Simulation summary

[LDA] rutile vanadium dioxide [#136], +2.4% (110) biaxial strain, out-of-plane dimension fixed: density of states within about 0.2 eV of the Fermi energy = 0.564 states/eV per atom, spin polarisation in the vicinity of the Fermi level = 93.15 %, highest spin magnetic moment among all atomic sites = 1.177 μB
[PBE] Ti2CN [#166]: ρλ perpendicular to the c-axis = 8.369 10⁻¹⁶ Ω m², ρ × λ parallel to the c axis = 8.959 10⁻¹⁶ Ω m²
[SevenNet-l3i5 (machine-learned potential)] Cu2AgSn2 [#156]: formation energy from the elements = 0.04 eV/atom
[r2SCAN] CdWMoO6, ultrathin sheet: density of states within about 0.2 eV of the Fermi energy = 0.335 states/eV per atom
[PBEsol+D3(BJ)] InGaS2, ultrathin sheet, same cell size and shape as InGaSe2 (remark: doubtful): ionization potential = 5.97 eV
[r2SCAN] purple plague (AuAl2) [#225], uniaxially strained by -1% along [111]: cell volume per atom = 18.0 Å^3/atom [experiment: unstrained AuAl2 (Fm-3m): volume = 18.00 Å³/atom (diffraction)]
[LDA] Ge2Si [I4/mmm]: mean Fermi velocity ⟨v_F⟩ = 11.03 10⁵ m/s
[PBEsol] Fe2Si [P63/mmc]: density of states within about 0.2 eV of the Fermi energy = 0.972 states/eV per atom, spin polarisation in the vicinity of the Fermi level = -40.29 %, highest spin magnetic moment among all atomic sites = 2.043 μB
[LDA] KBaH3 [#221]: calculated band gap = 1.57 eV
[PBE] w-BN [P63mc], +2% biaxial strain in the (0001) plane: lowest zone-centre optic mode frequency (negative when imaginary) = 471.1 1/cm, average high-frequency dielectric constant = 4.588 [experiment: unstrained BN (zincblende, F-43m): electronic permittivity = 4.5]
[PW91] InGaO3 [#161], +3% (11-20) biaxial strain: cell volume per atom = 12.1 Å^3/atom [experiment: unstrained InGaO3 (P63/mmc): volume = 11.42 Å³/atom (diffraction)]
[PET-OMat-S+D3(BJ) (machine-learned potential)] In2SeS [R3m]: c44 = 7.86 GPa